Crystal, Symmetry, Case, Theory, Remark, Volume [Å³ per atom], experiment
barium magnesium titanium oxide BaMgTi2O6, Pmm2, -, PBE, -, 14.3, -
cadmium zinc oxide CdZn5O6, Pmm2, under biaxial strain of +2.4% in the (001) plane, PET-OMAD-S (machine-learned potential), -, 12.5, -
lead gallium sulfide Pb2Ga2S5, P-3m1, -, LDA, -, 20.5, -
titanium dioxide (TiO2), Pnma, -, GFN1-xTB (tight binding), doubtful: it relaxed to a cell whose proportions differ from the given one's by over 8%, 14.8, TiO2 (P42/mnm): volume 10.41 Å³/atom (diffraction)
SrB6, Pm-3m, -, r²SCAN, -, 10.5, -
barium palladium oxide BaPdO2, P4/mmm, -, LDA, -, 15.1, -
magnesium zinc oxide MgZnO2, C2/m, under 2.5 GPa, PBEsol, -, 9.4, -
titanium tantalum silicide TiTaSi4, F222, under 4 GPa, MACE-MPA-0 (machine-learned potential), -, 14.1, -
ZB indium phosphide, -, -, GFN1-xTB (tight binding), -, 26.7, volume 25.41 Å³/atom (diffraction)
NbAs, I41md, -, r²SCAN, -, 17.7, volume 17.39 Å³/atom (diffraction)
zirconium tantalum silicide ZrTaSi4, F222, uniaxial [001] strain of +3%, PET-MAD-S 1.6 (machine-learned potential), -, 15.5, -
fluorite-type SrCl2, Fm-3m, -, AM05, -, 28.4, volume 28.23 Å³/atom (diffraction)
tantalum titanium silicide TaTi3Si4, Pmmm, uniaxial [001] strain of +1%, PET-OMat-S (machine-learned potential), -, 15.1, -
Ga4TeSe3, P3m1, -, PET-OMAD-S+D3(BJ) (machine-learned potential), -, 24.1, -
Ga2AlInSb4, Pmm2, +4.5% uniaxial strain along [010], PET-OMat-S (machine-learned potential), -, 32.3, -
SrSnHf2O6, P4/mmm, -, PBE+U, -, 14.2, -
calcium lead ruthenium oxide CaPbRu2O6, Imm2, -, MACE-MPA-0 (machine-learned potential), -, 12.3, -
CuAg2TeS3I, Cm, -, PBE, -, 25.4, -
Cd5HgS6, P3m1, -, PBEsol, -, 24.8, -
sodium niobium selenide NaNbSe2, P63/mmc, under biaxial strain of -1.2% in the (0001) plane, MACE-MPA-0 (machine-learned potential), -, 20.5, unstrained NaNbSe2 (P63/mmc): volume 20.10 Å³/atom (diffraction)
BeGeP2, R3m, -, MACE-MPA-0 (machine-learned potential), -, 17.7, -
IrCo, P63/mmc, +1.2% biaxial strain in the (0001) plane, PET-OMat-S (machine-learned potential), not the ground state, 13.2, -
LuPdGe, P63mc, -, PW91, -, 19.3, -
magnesium cadmium zinc selenide MgCd3Zn3Se7, R3m, under biaxial strain of +3% in the (0001) plane, LDA, -, 25.8, -
HfZrCl8, P2, -, PET-OMAD-S+D3(BJ) (machine-learned potential), -, 25.5, -
MgGeSi2N4, I-4, under 8 GPa, PBEsol, -, 10.8, -
BeCd2HgTe4, Pm, -0.75% biaxial strain in the (010) plane, PET-MAD-S 1.6 (machine-learned potential), -, 31.4, -
Ti-Ta-Al compound TiTaAl4, Amm2, -, PW91, -, 16.4, -
cobalt nickel silicide CoNiSi4, R-3m, -, LDA, -, 12.3, -
strontium ruthenium lead oxide Sr2RuPbO6, P4/mmm, -, MACE-MPA-0 (machine-learned potential), -, 14.3, -
Ag-In compound AgIn, P3m1, -, PBEsol, -, 20.3, -
indium gallium aluminum arsenide In2Ga2AlAs5, R3m, uniaxial [1-100] strain of -2%, PBE, -, 25.8, -